Computed values

OFR2 gives UCuAs2 [P4/nmm] a net magnetic moment μ of 0.55 Bohr magnetons per atom. Experimentally, it has a net moment of 0.318 μB/atom (by magnetic measurements, on a single crystal).

r2SCAN meta-GGA gives NbRbCsCl4Br2 [I-4m2] (uniaxial strain ∥ [001]: -3%) a density of electronic states g(E) within roughly 0.2 eV on either side of the Fermi level of 1.219 states/eV per atom, an E_strain of 1.295 meV atom⁻¹ and a σ_uniaxial (tensile > 0) of -0.372 GPa.

evGW0@PBEsol gives Zn3P2O8 [P-1] (uniaxial strain ∥ [010]: -1.5%) a calculated Eg of 6.20 eV.

GGA-PBEsol gives SrMnZn3 [Pm-3m] (remark: not the ground state) a bulk modulus B0 of 45 GPa.

EAM (force field) gives Ni2Pd [P-3m1] a VRH shear modulus G of 53.40 GPa, a Hill-averaged Young's modulus of 142.6 GPa, a C11 of 233.2 GPa, a C12 of 108.4 GPa, a C13 of 92.16 GPa and a C33 of 248.6 GPa.

GGA-PBEsol gives MnOsCo6Ga4 [I4/mmm] a calculated Eg of 0.00 eV.

GGA-PBEsol gives Cu6PNbS8 [P-4m2] a calculated Eg of 1.23 eV.

GGA-PBEsol gives ZnAl4As4Te [R3m] a hole eff. mass (directional harmonic avg.) of 0.281 m_e, a VRH shear modulus G of 35.67 GPa, a Hill-averaged Young's modulus of 90.96 GPa, a C11 of 122.4 GPa and a C12 of 43.51 GPa.

GGA-PBEsol predicts that B1 sodium chloride ((110) biaxial strain, ε = +2.25%) has a cell volume per atom of 22.7 Å3/atom. Experimentally, unstrained NaCl (Fm-3m) has a volume of 22.42 Å³/atom (295 K, diffraction).

MACE-MPA-0 (machine-learned potential) gives NiCoHfSi2 [Cccm] (biaxially strained by +2.4% in the (001) plane, cell otherwise fixed) an E_strain of 18.61 meV atom⁻¹ and an average in-plane normal stress (+ tensile, − compressive) of 8.618 GPa.

PET-OMat-S (machine-learned potential) predicts that AlFeCo7Ta3 [P3m1] has a cell volume per atom of 12.5 Å3/atom.

WC predicts that Sc2CdO4 [P-42m] has an E_form of -2.59 eV atom⁻¹.

DSH predicts that KAt [F-43m] has a calculated Eg of 6.16 eV.

HSE06 hybrid DFT predicts that ErAsO4 [I4_1/a] (keeping the GdAsO4 lattice) has a net magnetic moment μ of 0.50 Bohr magnetons per atom.

r2SCAN meta-GGA predicts that MoV2CrO6 [R3] (remark: doubtful) has a net magnetic moment μ of 0.14 Bohr magnetons per atom.

r2SCAN meta-GGA gives BiNiO3 (bismuth nickelate) [R3c] an E_form of -1.13 eV atom⁻¹.

PET-OMAD-S (machine-learned potential) predicts that YSc2In2N5 [R3m] (+1.5% uniaxial strain along [0001]) has an E_strain of 2.504 meV atom⁻¹ and a σ_uniaxial (tensile > 0) of 4.374 GPa.

AM05 gives 2H delafossite cuprous chromite (spiral magnetic structure, 90° turn angle) a calculated Eg of 0.92 eV. Experimentally, CuCrO2 (R-3m) has a band gap of 3.2 eV.

RS-DDH gives C2N2S [Pbca] (+1% biaxial strain in the (100) plane) a calculated direct gap Eg,dir of 6.607 eV.

HSE06+BSE gives C8H4N2 [P21/c] (at 1 GPa) an EB of the lowest-lying direct exciton of 1.070 eV, a lowest bright exciton energy of 3.077 eV and a 589 nm refractive index with excitonic contributions included of 1.999.

PET-OMAD-S (machine-learned potential) gives Ga3NBi2 [P4/mmm] a lowest Γ-point phonon frequency excluding acoustic modes (imaginary reported as negative) of -288.6 cm-1.

vdW-DF2 gives HfSSe [C2/m] (at 1.5 gigapascals) an electron effective mass of 0.53 m_e.

HISS gives AgCuPt2Mn4 [C222] ((001) biaxial strain, ε = +2%) a density of electronic states g(E) within roughly 0.2 eV on either side of the Fermi level of 0.278 states/eV per atom, a spin polarization near EF of -2.27 % and a maximum local spin moment of 4.443 Bohr magnetons.

optB88-vdW gives C12H4I4Se2S4 [P-1] a calculated Eg of 0.00 eV.